Calculated properties

tantalum platinum selenide TaPtSe4 [P2/m]
functional: optB88-vdW
E_form: -0.5 eV/atom

Cu3Fe [Fm-3m]
functional: AM05
E_form: 0.2 eV/atom

As2Ga3Sb [P3m1]
functional: PBE
E_form: -0.3 eV/atom

chalcopyrite AlCuS2
functional: PBE
E_form: -0.9 eV/atom

niobium tin sulfide NbSn3S8 [R-3m]
functional: BLYP
E_form: -0.5 eV/atom

ordered Hf0.5Ti0.5O2 [P-4m2]
functional: MACE-MPA-0 (machine-learned potential)
E_form: -3.3 eV/atom
expt.: HfTiO4 (orthorhombic alpha-PbO2 type, disordered, Pbcn): formation enthalpy = -2034 kJ/mol, or -3.513 eV/atom (powder, 298 K, oxide-melt solution calorimetry with tabulated oxide enthalpies)

N8PbSi5 [Pm]
functional: PBE
remark: doubtful: it includes the strain energy of another functional's geometry
E_form: -0.6 eV/atom

AsCoPPd [Pmm2]
functional: r2SCAN
E_form: -0.3 eV/atom

RbBaI3 [Pnma]
functional: PET-OMAD-S+D3(BJ) (machine-learned potential)
E_form: -2.0 eV/atom

B12KSi [P4/mmm]
functional: PBEsol
E_form: 0.2 eV/atom

wurtzite CdS [P63mc]
functional: PBE
E_form: -0.7 eV/atom
expt.: formation enthalpy = -162 kJ/mol (α (hexagonal), 298 K)

O2Ti (anatase)
functional: r²SCAN+rVV10
remark: doubtful: it includes the strain energy of another functional's geometry
E_form: -3.4 eV/atom
expt.: formation enthalpy = -939.7 kJ/mol (anatase, 298 K)

gallium aluminum phosphide Ga2AlP3 [Cm]
functional: PBEsol
E_form: -0.5 eV/atom

NaTiNCl [R3m]
functional: PET-OMat-S (machine-learned potential)
E_form: -1.2 eV/atom

Bi2O2Se [R3m]
functional: rev-vdW-DF2
E_form: -0.9 eV/atom
expt.: Bi2O2Se (I4/mmm): formation enthalpy = -438 kJ/mol (give or take 0.035, at 298 K, from decomposition pressures)

lead cadmium selenide PbCdSe2 [P3m1]
functional: LDA
E_form: -0.4 eV/atom